First-principles data

Formula, Space group, System, measured, Method, Result
triclinic Be4Ac3SmO10(10-1) surface, P1, -, -, r2SCAN, E_surf 1.29 J m⁻²
monoclinic NbTlS3, P21/c, -, -, HSE06, calculated energy band gap 0.96 eV
ScSbS3, Pnma, -, -, DD-r2SCANH with spin-orbit coupling, calculated energy band gap 2.27 eV
rock-salt NaF, Fm-3m, -, "density = 2.76 g/cm³, cohesive energy = 3.97 eV per atom (with the zero-point energy taken out)", r2SCAN, theoretical density 2.88 g/cm3; decomposition energy ΔEd (compound minus competing phases) -623 meV per atom; cohesive energy of the solid 3.93 eV per atom
orthorhombic NiGe4As2(120) surface, Pnma, NSP calculation, -, r2SCAN, E_surf 0.62 J m⁻²
orthorhombic Zn4PtNi3, Pmmm, -, -, r2SCAN, atomic volume 12.3 Å³ per atom
rhombohedral Sc2CuPS2, R3m, temperature: 300, -, "Boltzmann equation in PET-MAD, on a structure that the potential relaxed and DFT didn't", "relative coherence contribution to the lattice thermal conductivity at 300 K (BTE, machine-learned potential) 5.35 %; relative contribution of four-phonon processes to the scattering of heat-carrying modes at 300 K, from the Boltzmann transport equation with a machine-learned potential 9.9 %; MLIP-BTE mean free path Λ50 at 50% thermal conductivity accumulation at 300 K 45.4 nm; lattice thermal conductivity κa at 300 K (Boltzmann transport, ML potential) 4.11 W/m-K; BTE-calculated LTC along the b axis at 300 K using a machine-learning force field (MLFF) 4.11 W/m-K; c-axis lattice thermal conductivity at 300 K from the Boltzmann transport equation with a machine-learned potential 3.34 W/m-K"
vanadium aluminum carbide MAX phase, P63/mmc, -, -, G₀W₀@r2SCAN, G0W0 electron lifetime at 2 eV 3.6 fs; G0W0 electron inelastic mean free path at 2 eV 0.8 nm; G0W0 electron inelastic mean free path at 5 eV 0.5 nm; inelastic lifetime τ of 2 eV holes in the G0W0 approximation 5.9 fs; G0W0 hole inelastic mean free path at 2 eV 1.5 nm
cubic Nb4Hf4Ba4AgRb3O24, P-43m, temperature: 300, -, "Boltzmann equation in PET-MAD, on a structure that the potential relaxed and DFT didn't", "average phonon thermal conductivity at 300 K from Boltzmann transport with an ML potential 3.46 W/m-K; lattice thermal conductivity along the most conductive direction at 300 K from the Boltzmann transport equation with a machine-learned potential 3.46 W/m-K; Boltzmann-transport lattice thermal conductivity κl along the poorest-conducting direction at 300 K from a machine-learned force field 3.46 W/m-K; ratio of κL along the most conductive direction to that along the least conductive at 300 K (Boltzmann transport, ML interatomic potential) 1.00; average lattice thermal conductivity without isotope scattering at 300 K from the Boltzmann transport equation with a machine-learned interatomic potential 3.48 W/m-K; average phonon linewidth-to-frequency ratio at 300 K from the Boltzmann transport equation with a machine-learned interatomic potential 2.51 %"
orthorhombic AlGaGeSiAs2, Pmn21, -, -, r2SCAN, total magnetic moment per atom 0.00 μB/atom
anatase TiO2, I41/amd, temperature: 300, "TiO2 (anatase, I41/amd): thermal conductivity = 5.7 W/(m K) (300 nm polycrystalline sputtered film, through-thickness, electrical conductivity below 3 S/m, pulsed light heating thermoreflectance)", Boltzmann equation in r2SCAN, "Tr(κL)/3 (r2SCAN, T = 300 K) 9.9 W/m-K; smallest eigenvalue of the κL tensor at 300 K (r2SCAN-BTE) 5.79 W/m-K; κL anisotropy (max/min) at 300 K from the r²SCAN phonon BTE 2.06; r2SCAN Boltzmann-equation mean phonon linewidth relative to frequency at 300 K 3.90 %; relative coherence contribution to the lattice thermal conductivity at 300 K (BTE, r2SCAN) 6.00 %"
triclinic Ti2ZrO6, P1, -, -, r2SCAN+rVV10, shear modulus 55 GPa; modulus of elasticity 147 GPa
orthorhombic Cd2MgCaO4, Pmn21, -, -, r2SCAN, "max. k_t² 27.4 %; piezoelectric charge coefficient d33 along the direction of its maximum 83.8 pC/N; piezoelectric coefficient e33 along the direction of its maximum 1.70 C m⁻²; maximum e31,f 2.34 C m⁻²; highest longitudinal piezoelectric g constant 315.4 mV m/N; largest ratio of the squared effective piezoelectric coefficient e31,f to the absolute permittivity 48.6 GPa"
rhombohedral GaCo(10-11) surface, R-3m, -, -, r2SCAN, E_surf 1.79 J m⁻²
cubic BiLa8P6S, Fm-3m, -, -, r2SCAN, heat of formation -1.82 eV per atom
tetragonal BaSr2O4, I4/mmm, -, -, G0W0 with spin-orbit coupling, calculated energy band gap 4.24 eV
orthorhombic GaZnNOF6, Pnma, -, -, r2SCAN+rVV10, heat of formation -2.12 eV per atom
cubic Al2AcLaO6, Fm-3m, -, -, HSE06, total magnetic moment per atom 0.00 μB/atom
rhombohedral MoCsBr4, R3m, -, -, r2SCAN, bulk modulus 10 GPa
HgSe, P-3m1, -, -, rev-vdW-DF2, total magnetic moment per atom 0.00 μB/atom
tetragonal PbBaSe2, I41/amd, -, -, HSE06, calculated min. direct gap 2.24 eV; calculated band-gap energy (incl. SOC) 1.52 eV
triclinic W2RuTe4, P-1, "start: r²SCAN, carriers: electrons", -, "G₀W₀@r2SCAN, with spin-orbit coupling where it matters, at 300 K", electron DOS effective mass (G0W0) 1.47 m_0
tetragonal RhLaAs, I41md, -, -, r2SCAN, bulk modulus 113 GPa
Sc2SbSe, Pmmn, -, -, r2SCAN, root-mean-square band velocity at EF 4.76 10⁵ m/s; ωp (E ∥ a) 2.79 eV; Drude plasma frequency for E ∥ b 3.97 eV; intraband plasma frequency for c-axis polarisation 3.02 eV